[PET-OMAD-S (machine-learned potential)] Ga2Al2BSb5 [R3m]: volume per atom = 27 Å3/atom
[DFT-PBEsol] KIrAu3C6N6 [P312]: volume per atom = 18 Å3/atom
[SevenNet-l3i5 (machine-learned potential)] ordered Zr0.5Ti1.5CoNiGe2 [Pm], at 3 GPa: volume per atom = 14 Å3/atom
[DFT-r2SCAN] LaAgAsF [P4/nmm]: volume per atom = 19 Å3/atom
[DFT-HSE06] KScTe2 [P63/mmc]: volume per atom = 33 Å3/atom
[DFT-r2SCAN] Tl5AgO2Te [P4/mmm]: volume per atom = 30 Å3/atom
[PET-MAD-S 1.6 (machine-learned potential)] La3Cu [Pnma], (001) biaxial strain, ε = -0.75%: volume per atom = 30 Å3/atom
[MACE-MPA-0 (machine-learned potential)] MoPSb [Cmc21], (100) biaxial strain, ε = -2.4%: volume per atom = 17 Å3/atom
[DFT-PBEsol] MgCu2SiS2TeSe [P1]: volume per atom = 21 Å3/atom
[DFT-r2SCAN] W2RhNi8 [C2/m]: volume per atom = 12 Å3/atom
[DFT-PBEsol] AuCu3-type GdSn3 (remark: not the ground state): volume per atom = 25 Å3/atom [experiment: volume 25.46 Å³/atom (diffraction)]
[DFT-PBEsol] TiW2CrN4 [P3m1], ordered, space group P3m1, 9% unlike pairs: volume per atom = 9 Å3/atom
[DFT-r2SCAN] Ta2Nb2Ir5 [Immm]: volume per atom = 16 Å3/atom
[r²SCAN+SOC] RhInCu2 [Pmm2]: volume per atom = 14 Å3/atom
[DFT-PBEsol] SnGe5Se12 [C2], -1% uniaxial strain along [100]: volume per atom = 29 Å3/atom
[HISS] Zn3BeN2O [P4/mmm]: volume per atom = 10 Å3/atom